At the rev-vdW-DF2 level, monoclinic TeSe4 (Cc) shows a crystallographic density D_x of 4.76 g/cm^3 and an E_hull (compound itself excluded from the hull) of 144 meV atom⁻¹.

According to DFT-r2SCAN, tetragonal Y8InSe4 (I4/m) has a r2SCAN λ⟨ω²⟩ with spin-orbit correction where applied of 56 meV² and an Allen-Dynes logarithmic average frequency ω_ln (r2SCAN, any SOC correction included) of 10.6 meV.

According to r2SCAN+rVV10, orthorhombic C4N6 (Cmce) has a crystallographic density D_x of 1.65 g/cm^3, an E_hull (compound itself excluded from the hull) of 712 meV atom⁻¹ and a crystal binding energy relative to isolated atoms of 5.28 eV per atom.

According to r2SCAN+rVV10, monoclinic NdYI3 (C2/m) has an E_form of -1.34 eV per atom.

At the r2SCAN+rVV10 level, Th6PtC4 (Cmcm) shows an E_form of -0.58 eV per atom.

At the r2SCAN+rVV10 level, the (100) surface of InGa2Te3 (C2/m) shows a γ_surf of 0.17 J/m2.

According to DFT-r2SCAN, beta-Ca3Al2N4 has a cell volume per atom of 13.2 Å³/atom. In the lab, it shows a volume of 13.42 Å³/atom (293 K, diffraction).

At the r2SCAN+rVV10 level, monoclinic Sr2LaBiO6 (P2_1/c) shows a r2SCAN-BTE phonon thermal conductivity at 300 K, maximised over all directions of 2.25 W/m-K.

According to DFT-r2SCAN, tetragonal BaSr8Ca4 (I4/m) has an E_form of 0.01 eV per atom.

According to DFT-r2SCAN, a (310)-oriented tetragonal YNi4Ge2 surface (P4_2/mnm) (non-spin-polarized) has a γ_surf of 1.69 J/m2.

According to DFT-r2SCAN, tetragonal Tl2Ba3O6 (I4/mmm) has a modulus of rigidity of 28 GPa and a tensile modulus of 76 GPa.

According to r2SCAN's bands fitted to HSE06's (with spin-orbit coupling), tetragonal Cu2GaBS4 (I-4) (temperature: 600, bands: hse06, carriers: holes, doping: 19) has a band-gap energy of the bands employed, from HSE06 with spin-orbit coupling (SOC) of 3.05 eV.